Computed values

compound & symmetry & case & lab value & theory & remark & result \\
\hline
MoS$_3$ & - & isolated sheet & - & HSE06 & - & electron affinity 5.60 eV \\
hcp Ir & - & +2% equibiaxial strain in (0001) & - & r²SCAN & - & out-of-plane strain normal to (0001) -1.486 % \\
hexagonal C$_2$NbSi & P6$_3$mc & - & - & SevenNet-0 (machine-learned potential) & doubtful: it relaxed to a cell whose proportions differ from the given one's by over 8%; without LO-TO splitting & highest Γ-point phonon frequency 782 1/cm \\
orthorhombic Cl$_2$Ga & Pnna & +1.5% equibiaxial strain in (001) & unstrained Cl2Ga (Pnna): volume = 27.92 Å³/atom (diffraction) & PET-OMat-S (machine-learned potential) & - & average volume per atom 32.4 Å^3/atom \\